NiZnSn$_{2}$ intermetallic (P$\bar{3}$m1), (10$\bar{1}$0) surface plane, t$_{film}$ = 10.8 Å / DFT-PBEsol / specific surface energy: 0.95 J/m2
SnSSe (Cm), sheet, 2 monolayers / PBE+D3(BJ) / calculated E$_{g}$ (direct): 0.765 eV
W$_{2}$MoGe$_{2}$Si$_{4}$ (Imm2) / SevenNet-l3i5 (machine-learned potential) / lowest zone-center optical phonon frequency (negative if imaginary): 106.2 cm⁻¹
platinum palladium silicide (Pt$_{3}$PdSi$_{2}$) (C222), neutral V$_{\mathrm{Pt}}$ (site 3 of 3), 24-atom supercell, elemental reference states / TPSS (remark: doubtful: it includes the strain energy of another functional's geometry) / E$_{form}$: 2.20 eV
Mg$_{2}$Al$_{5}$ intermetallic (I4/mmm), Hg$_{\mathrm{Mg}}$, 1 of 10 replaced / DFT-PBEsol / substitution energy: -0.06 eV
RhCo intermetallic (P6$_{3}$/mmc), (10$\bar{1}$0) surface plane, t$_{film}$ = 6.9 Å / DFT-PBE / average nearest-neighbour interatomic distance: 2.521 Å / distance between the top and bottom atomic planes of the slab: 5.878 Å / shortest interatomic contact: 2.485 Å
TlPF$_{6}$ (R$\bar{3}$m), Pb$_{\mathrm{Tl}}$, 1 in every 4, with -1% equibiaxial strain parallel to (0001) in the ordered crystal's frame / DFT-PBEsol / calculated widest band gap in the vicinity of the Fermi level: 4.659 eV / calculated energy gap between occupied and unoccupied states: 0.385 eV
fluorite-type Al2Cu (Fm-3m) / PET-OMAD-S (machine-learned potential) / V/N: 15.7 Å³/atom [experimental value: Al2Cu (I4/mcm): volume 14.96 Å³/atom (diffraction)]
PbAs$_{2}$O$_{6}$ (P$\bar{3}$1m) / DFT-PBEsol / V/N: 12.8 Å³/atom
B$_{2}$O$_{3}$ (R$\bar{3}$c), sheet, 4 monolayers / rev-vdW-DF2 / m$_{h}$* (harmonic average over directions): 1.273 m₀
CuInSSe (P3m1), (11$\bar{2}$0) surface plane, t$_{film}$ = 6.0 Å / DFT-PBEsol / E$_{vac}$ − E$_{CBM}$: 4.56 eV
PdNiAlBi (Pmn21) / PET-OMat-S (machine-learned potential) / Voigt–Reuss–Hill shear modulus: 29.11 GPa / isotropic Young's modulus in the Voigt–Reuss–Hill (VRH) scheme: 79.81 GPa / Poisson's ratio (Voigt–Reuss–Hill average): 0.371 / speed of sound (longitudinal, polycrystalline): 3.857 km/s / transverse elastic wave velocity in the polycrystal: 1.747 km/s / elastic-constant Debye temperature T$_{D}$: 226.0 K
scandium gallium aluminum nitride (Sc$_{2}$GaAlN$_{4}$) (Cm) / DFT-r2SCAN / V/N: 10.2 Å³/atom
platinum nickel silicide (PtNiSi$_{2}$) (Pmc2$_{1}$), (010) surface plane, t$_{film}$ = 11.7 Å / DFT (LDA) (remark: doubtful: it includes the strain energy of another functional's geometry) / specific surface energy: 2.57 J/m2
Ge$_{3}$H, sheet, fluorine replacing the outermost hydrogen / revPBE / E$_{vac}$ − E$_{CBM}$: 6.85 eV
ordered Sn$_{0.25}$Si$_{0.25}$Ge$_{0.5}$ (R3m), (11$\bar{2}$0) surface plane, 8.2 Å thick hydrogen-passivated film / DFT-PBEsol / ionisation energy: 4.52 eV